Calculated properties

crystal & space group & system & measured & theory & remark & result \\
\hline
awaruite (Ni3Fe) & - & (111) slab, film thickness 4.1 Å & - & vdW-DF-cx & - & net magnetic moment 1.20 μB per atom \\
half-Heusler TiPtGe & - & - & - & PBE & - & volume 17.9 Å³ per atom \\
ordered Mg0.2Zn0.8S0.8Se0.2 & Cm, no. 8 & neutral Se_S defect (site 3 of 4), supercell size: 30 atoms, reference: pure elements & - & PBEsol & - & formation energy 0.29 eV \\
IrPtGe2(100) surface & Pmn21, no. 31 & film thickness 3.6 Å & - & LDA & - & work function 4.97 eV \\
In2GeCl3I3 & R3m, no. 160 & - & - & PBE & - & formation energy -0.61 eV per atom \\
Ta2CuS4 & P3m1, no. 156 & Br_S defect (site 3 of 4), on 1 of 16 sublattice sites & - & PBE+D3(BJ) & - & lattice constant a 3.326 Å; lattice constant c 12.65 Å; mean distance from the doped site to its 3 nearest neighbours 2.643 Å; change in volume per atom 0.869 % \\
half-Heusler LuPtBi & F-43m & (110) surface, 9.4 Å film & - & optB88-vdW & - & calculated band gap 0.00 eV \\
ordered Sn0.25Ge0.75O2 & P2, no. 3 & - & - & rev-vdW-DF2 & - & volume 10.3 Å³ per atom \\
InN & F-43m & (110) surface, 10.7 Å film & - & PBE+D3(BJ) & - & ionization potential 5.19 eV \\
Co2NiSi6(100) surface & I4/mmm, no. 139 & film thickness 3.8 Å & - & PBE & - & mean distance to the nearest neighbour 2.294 Å; distance between the film's outermost nuclei 2.097 Å; shortest distance between two atoms 2.273 Å \\
TaNbW2Mo2 & Amm2 & - & - & SevenNet-0 (machine-learned potential) & - & lowest optical phonon at the zone centre (negative if imaginary) 64.87 cm⁻¹ \\
ordered Ga0.4Al0.6As & Cm, no. 8 & Ge_Ga defect (site 1 of 2), on 1 of 6 sublattice sites & - & SCAN & - & calculated widest gap near the Fermi level 0.694 eV; calculated gap between filled and empty levels 0.000 eV \\
SnPtS4 & C2/m, no. 12 & nanosheet, thickness of 2 layers & - & PBE0@PBE & - & electron affinity 4.52 eV \\
TiNbRu2(110) surface & P4/mmm, no. 123 & film thickness 6.5 Å & - & PET-OMat-S (machine-learned potential) & - & surface energy 2.28 J/m² \\
ordered Sn0.25Si0.75C & P-43m, no. 215 & Ga_Sn defect, on 1 of 4 sublattice sites & - & PET-OMat-S (machine-learned potential) & - & substitution energy -0.57 eV \\
Pb4SnS5 & Immm & (010) surface, 8.7 Å film & - & LDA & - & ionization potential 4.40 eV \\
ordered In0.5Ga0.5S0.5Se0.5 & Cm, no. 8 & nanosheet, thickness of 2 layers & - & rev-vdW-DF2 & doubtful & ionization potential 5.98 eV \\
Ni20B6Sn3 & Fm-3m, no. 225 & - & - & r2SCAN & doubtful: the moment doesn't fit the electron count, so bands are partly filled on this k-mesh & calculated gap between filled and empty levels 0.000 eV \\
germanium & - & - & volume 22.63 Å³/atom (298 K, diffraction) & PBE & - & volume 23.9 Å³ per atom \\
Bi3SbS3Te3 & Pm, no. 6 & - & - & PBE+D3(BJ) & - & formation energy -0.32 eV per atom \\
ordered WS1.5Te0.5 & Pmn21, no. 31 & - & - & PET-OMAD-S+D3(BJ) (machine-learned potential) & - & shear modulus (Hill average) 51.85 GPa; Young's modulus (Hill average) 128.4 GPa; Poisson's ratio (Hill average) 0.238 \\
hcp Mn & P63/mmc & (0001) surface, 16.1 Å film & Mn (I-43m): work function 4.1 eV (photoelectric) & r2SCAN & doubtful & work function 5.02 eV \\
alpha-cristobalite silica(001) surface & - & film thickness 6.8 Å & SiO2 (phase not stated): mean surface energy 0.307 J/m² (silica) & LDA & - & surface energy 2.28 J/m² \\
SnSi5C6 & R3 & Ga substituting for Sn, 1 in 4 & - & PBEsol & doubtful & substitution energy -0.08 eV \\